How well do first-principles methods describe LiAuC2 (P-6m2)?

Highest zone-center phonon (calculated without LO-TO splitting)
- calculated, SOGGA: 2001 cm⁻¹
- calculated, GGA-PBEsol: 2003 cm⁻¹
- calculated, DFT-LDA: 2052 cm⁻¹
- calculated, r²SCAN: 2034 cm⁻¹
- calculated, PET-MAD-S 1.6 (machine-learned potential): 1992 cm⁻¹
- lab: 1998 cm⁻¹ (Raman)